Hf2VCN2 (P-3m1) / DFT-PBE (remark: doubtful) / formation energy -1.23 eV per atom
Ge3 Si5 (P-43m), +2.4% biaxial strain in the (111) plane, other dimensions held / MACE-MPA-0 (machine-learned potential) / energy difference ΔE with respect to the unstrained lattice 13.64 meV/atom / average in-plane stress (tensile positive) 4.011 GPa
B1 In1 N2 (Aem2) / r2SCAN+rVV10 (remark: doubtful) / hole effective mass (harmonic mean over directions) 1.040 m_0
Mg4 S2 Se1 Te1 (P3m1) / DFT (LDA) / me* 0.21 m_0
Al7 Ni1 (P-6m2), +2.25% biaxial strain in the (0001) plane, other dimensions held / SCAN / density of states within about 0.2 eV of the Fermi energy 0.388 states/eV per atom
TaNbS5 (I4mm) / SevenNet-0 (machine-learned potential) (remark: without LO-TO splitting) / ω_max(Γ) 514 cm^-1
PbCdTe2 (R-3m) / TPSS / cell volume per atom 31.5 Å³/atom
N2 O1 Ti2 (Cmc2₁) / DFT-PBEsol / cell volume per atom 16.3 Å³/atom
MgCdSn2O4 (P4mm) / PBE0@PBE / calculated electronic band gap 1.77 eV
RbW2O6 (Fd-3m), +1.6% biaxial strain in the (001) plane, other dimensions held / DFT (LDA) / ⟨dNN⟩ 2.072 Å / min. O–1NN distance 1.924 Å / maximum first-shell O–neighbour separation r_max 1.937 Å
Fe2 Pd1 Pt1 (Cmmm), at 8 GPa / PET-OMat-S (machine-learned potential) / cell volume per atom 12.6 Å³/atom
Hf1 O6 Sr2 Zr1 (I4/m) / DFT-r2SCAN / me* 0.67 m_0
Al2 As3 In1 (I-4m2) / GW (G0W0@PBEsol) / calculated minimum direct band gap 1.814 eV
LiCa3MgB3N6 (R-3m), +3.6% biaxial strain in the (0001) plane, other dimensions held / DFT-PBEsol / calculated electronic band gap 1.88 eV
C2 S4 Zn1 (P2₁/c) / rev-vdW-DF2 / cell volume per atom 18.4 Å³/atom
Ca1 P2 Zn2 (P-3m1), -1% biaxial strain in the (0001) plane / PBEsol+D3(BJ) / cell volume per atom 17.5 Å³/atom; vs expt.: unstrained Ca1 P2 Zn2 (P-3m1): volume 19.31 Å³/atom (diffraction)
Bi2 O3 (R-3c) / DFT-PBE / calculated minimum direct band gap 2.591 eV; vs expt.: Bi2 O3 (β, tetragonal, P-421c): band gap 2.58 eV
Ca1 Cd1 Hg6 S8 (P-42m) / DFT (LDA) / C44 17.84 GPa / ν (Hill average) 0.402 / longitudinal wave velocity of the polycrystalline aggregate 3.449 km s⁻¹ / aggregate shear-wave velocity VS 1.395 km s⁻¹ / Debye temperature from elastic constants 160.2 K
As7 Ga6 In1 (R3m), +1.6% biaxial strain in the (11-20) plane, other dimensions held / DFT-PBEsol / ⟨dNN⟩ 2.491 Å / min. As–1NN distance 2.473 Å / maximum first-shell As–neighbour separation r_max 2.662 Å
macedonite (PbTiO₃), -0.8% biaxial strain in the (001) plane / GW (G0W0@PBE) / calculated minimum direct band gap 3.995 eV
zinc-blende InSb (F-43m) / PW91 / estimated Vickers hardness (empirical correlation) 3.039 GPa / longitudinal wave velocity of the polycrystalline aggregate 3.442 km s⁻¹ / aggregate shear-wave velocity VS 1.923 km s⁻¹ / Debye temperature from elastic constants 192.9 K; vs expt.: Knoop hardness 2.16 GPa, longitudinal speed of sound 3.59 km/s (293 K), transverse speed of sound 1.91 km/s (293 K), Debye temperature 203 K (referred to 0 K)
TiSiO4 (Cmmm), +3% biaxial strain in the (001) plane, other dimensions held / B3LYP / calculated minimum direct band gap 3.004 eV
TiPtS2Se2 (P-3m1) / PBE+D3(BJ) / density of states within about 0.2 eV of the Fermi energy 0.231 states/eV per atom
24R-ZnS, +1.5% biaxial strain in the (11-20) plane / Stillinger-Weber (force field) / energy difference ΔE with respect to the unstrained lattice 2.630 meV/atom / average in-plane stress (tensile positive) 1.400 GPa
Mo2SSe3, sheet, +1.5% biaxial strain in its plane / GFN1-xTB (tight binding) / hole effective mass (harmonic mean over directions) 1.594 m_0 / energy difference ΔE with respect to the unstrained lattice 4.311 meV/atom / mean in-plane stress (σxx + σyy)/2 (negative in compression) 1.392 N/m
Cu1 Pt1 (P4/mmm) / EAM (force field) / energy relative to the CuPt-type phase -3.70 meV/atom
Al2 As1 B1 P2 (Imm2) / DFT-PBEsol / formation energy -0.32 eV per atom
Cu3 Ni2 (C2/m), +1.2% biaxial strain in the (001) plane / DFT-PBE / lattice parameter a 8.051 Å / lattice parameter b 3.634 Å / unit-cell parameter c 5.671 Å / crystallographic density Dx 8.828 g/cm³ / ⟨dNN⟩ 2.504 Å / min. Cu–1NN distance 2.502 Å
Ge1 Ni1 Pd1 Si1 (P2₁/m) / DFT-PBE / calculated electronic band gap 0.00 eV
LaIn3 (Pm-3m) / WC (remark: doubtful) / average electron speed at the Fermi level 5.823 10⁵ m/s
rock-salt TiN / CHGNet 0.3.0 (machine-learned potential) (remark: without LO-TO splitting) / ω_max(Γ) 271 cm^-1
Cu1 O4 Sn2 Zn1 (P4mm), at 2 GPa / rVV10 / density of states within about 0.2 eV of the Fermi energy 0.235 states/eV per atom